Ta2ZnO6 [C2/m] by DFT (r2SCAN) -> cohesive energy with spin-orbit coupling 6.44 eV/atom
AuAgCs2H6 [I4/mmm] by DFT (r2SCAN) -> mean Bader basin volume (Cs) 37.3 Å³, mean Bader basin volume (Ag) 28.7 Å³, mean Bader basin volume (Au) 26.8 Å³, mean Bader basin volume (H) 9.7 Å³
1T-MnLi2O2 by r²SCAN+U shifted to the HSE06 gap -> refractive index at long wavelengths 1.82, electronic permittivity 3.32, refractive index at 589 nm 1.85, birefringence at long wavelengths 0.010, birefringence at 589 nm 0.012, Abbe number 38
SnLa3N2 [Pmmn] by r²SCAN+rVV10 -> permittivity at 633 nm (ε1) 12, permittivity at 633 nm (ε2) 9.2
C14H16N2O6S2 [P2_1/c] by r²SCAN+rVV10 -> mean Bader charge (C) 0.37 e, mean Bader charge (H) 0.15 e, mean Bader charge (O) -1.26 e, mean Bader charge (N) -1.33 e, mean Bader charge (S) 1.26 e
Nb4CsBr11 [Pmma] by r²SCAN+rVV10 -> field gradient Vzz (Cs) -1.18 ×10²¹ V/m², field gradient's asymmetry (Cs) 0.90, quadrupole coupling size (Cs) 0.098 MHz, highest NQR line (Cs) 0.019 MHz
Rh5Mo4V [Pmmm] by DFT (r2SCAN) (remark: metallic, and in good metals electrons carry most of the heat) -> bulk over shear modulus 2.01, longitudinal sound speed 6.52 km/s, transverse sound speed 3.57 km/s, mean sound speed 3.98 km/s, Debye temperature 488 K, minimum lattice thermal conductivity 1.3 W/(m K)
Cu2HfScGe2 [P3m1] by DFT (r2SCAN) -> mean Bader basin volume (Sc) 11.0 Å³, mean Bader basin volume (Hf) 14.6 Å³, mean Bader basin volume (Cu) 14.8 Å³, mean Bader basin volume (Ge) 20.6 Å³
LaMn3Sc4O12 [Im-3] by r²SCAN+U -> mean Bader charge (La) 2.13 e, mean Bader charge (Mn) 1.79 e, mean Bader charge (Sc) 2.10 e, mean Bader charge (O) -1.32 e
V5Si2P [I4/mcm] by DFT (r2SCAN) -> mean Bader charge (V) 0.80 e, mean Bader charge (Si) -1.18 e, mean Bader charge (P) -1.64 e
CaSnSe2F [P4/nmm] by r²SCAN+rVV10 -> field gradient Vzz (F) 0.69 ×10²¹ V/m², field gradient's asymmetry (F) 0.00
PtFe3P4 [Pm] by DFT (r2SCAN) -> resistivity times mean free path along worst axis 59.2 ×10⁻¹⁶ Ω m², spin polarisation of current 33 %
Y4RuIr3 [I4/mmm] by DFT (r2SCAN) -> electrons per atom (filled shells, Y 4d) 2.1, band centre from the Fermi level (filled shells, Y 4d) -2.48 eV, electrons per atom (filled shells, Ru 4d) 7.5, band centre from the Fermi level (filled shells, Ru 4d) -1.55 eV, electrons per atom (filled shells, Ir 5d) 8.1, band centre from the Fermi level (filled shells, Ir 5d) -2.42 eV
TlCsGeOSe2 [C2/m] by r²SCAN+rVV10 -> distance to the next valence band 0.01 eV
Mn2EuP2 [P-3m1] by hybrid DFT (HSE06) -> calculated band gap 0.1 eV; vs experimental value: band gap 0.68 eV (trigonal CaAl2Si2-type, single crystal, 300 K, FTIR transmission)
Ga2Rh4CrMg [P4/mmm] by DFT (r2SCAN) -> shear modulus 96.5 GPa, Young's modulus 248 GPa, Poisson ratio 0.28, density 9.51 g/cm³, hydrostatic bulk modulus 190 GPa, universal anisotropy index 0.30